{"formula": "CaZrO3", "sg": "R-3, no. 148", "case": "nitrogen atom occupying an oxygen lattice site, 1 out of 18", "xc": "HSE", "theoretical maximum gap around the Fermi energy [eV]": 2.981, "theoretical highest occupied to lowest unoccupied eigenvalue gap [eV]": 2.447, "total spin moment per cell [Bohr magnetons]": 1, "largest local spin magnetic moment μ_spin [Bohr magnetons]": 0.543}
{"formula": "InAl2Sb3", "sg": "Cc, no. 9", "case": "germanium atom occupying an indium lattice site, 1 out of 6", "xc": "HSE", "theoretical maximum gap around the Fermi energy [eV]": 0.717, "theoretical highest occupied to lowest unoccupied eigenvalue gap [eV]": 0.000}
{"formula": "2H beta-CuCNS", "case": "rhodium atom occupying a copper lattice site, with 5.56% rhodium", "lab value": "undoped CuCNS (P63mc): band gap = 3.6 eV", "xc": "GW (G0W0 from r2SCAN)", "remark": "doubtful", "theoretical maximum gap around the Fermi energy [eV]": 1.570}
{"formula": "In2GaP3", "sg": "Pmn21, no. 31", "case": "neutral phosphorus on the indium site (site 1 of 2), 24-atom supercell", "xc": "HSE", "remark": "doubtful", "theoretical maximum gap around the Fermi energy [eV]": 0.572}
{"formula": "ZnPS3", "case": "two-dimensional structure", "xc": "HSE", "theoretical maximum gap around the Fermi energy [eV]": 4.265, "theoretical highest occupied to lowest unoccupied eigenvalue gap [eV]": 4.265}
{"formula": "InAl3As3Sb", "sg": "P1, no. 1", "case": "neutral antimony on the aluminum site (next to 2 As and 2 Sb), 32-atom supercell", "xc": "HSE", "theoretical maximum gap around the Fermi energy [eV]": 0.870, "theoretical highest occupied to lowest unoccupied eigenvalue gap [eV]": 0.463}
{"formula": "La3NbO7", "sg": "Cmcm, no. 63", "case": "calcium atom occupying a lanthanum lattice site (4-fold site), with 16.7% calcium", "lab value": "undoped La3NbO7 (phase not stated): band gap = 3.9 eV (powder)", "xc": "r²SCAN", "theoretical maximum gap around the Fermi energy [eV]": 3.214, "theoretical highest occupied to lowest unoccupied eigenvalue gap [eV]": 0.000}
{"formula": "MgCd3Te4", "sg": "I-42m", "case": "Ga substituting for Cd (site 1 of 2), 1 in 12", "xc": "BEEF-vdW", "remark": "doubtful: the moment doesn't fit the electron count, so bands are partly filled on this k-mesh", "theoretical maximum gap around the Fermi energy [eV]": 0.787, "theoretical highest occupied to lowest unoccupied eigenvalue gap [eV]": 0.000}